Computed values

## tetragonal strontium indium tantalum oxide (Sr₂InTaO₆) [I4/m]
r2SCANh results
cell volume per atom: 13.3 Å^3/atom
experiment: volume 13.68 Å³/atom (diffraction)

## triclinic C₃H₂N₂Cl₁₂ [P1]
PBE+D3 results
cell volume per atom: 23.8 Å^3/atom

## monoclinic Al₃SbSe₄ [P2₁/m]
r2SCAN+rVV10 results
cell volume per atom: 26.8 Å^3/atom

## rhombohedral TlAsO₃ [R3̄]
r2SCAN results
cell volume per atom: 18.5 Å^3/atom

## tetragonal potassium copper sulfide (K₃Cu₆S₇) [P4̄m2]
r2SCAN results
cell volume per atom: 19.5 Å^3/atom

## orthorhombic thulium silver tin telluride (TmAgSn₂Te₄) [Cmmm]
HSEsol results
cell volume per atom: 29.3 Å^3/atom

## tetragonal MgPdPtCu intermetallic [P4/nmm]
r2SCAN results
cell volume per atom: 14.2 Å^3/atom

## BaLa2O4 [I-42d]
r2SCAN+rVV10 results
cell volume per atom: 16.3 Å^3/atom

## tetragonal barium nickel selenide (BaNiSe₂) [P4/nmm]
r2SCAN results
cell volume per atom: 25.2 Å^3/atom

## orthorhombic Sm₃Tl₅ intermetallic [Cmcm]
PBE results
cell volume per atom: 28.3 Å^3/atom

## orthorhombic ytterbium nickel hydride (Yb₂NiH) [Cmcm]
r2SCAN results
cell volume per atom: 18.5 Å^3/atom

## Sc2SnB2 [P-6m2], no spin
PBE results
cell volume per atom: 15.1 Å^3/atom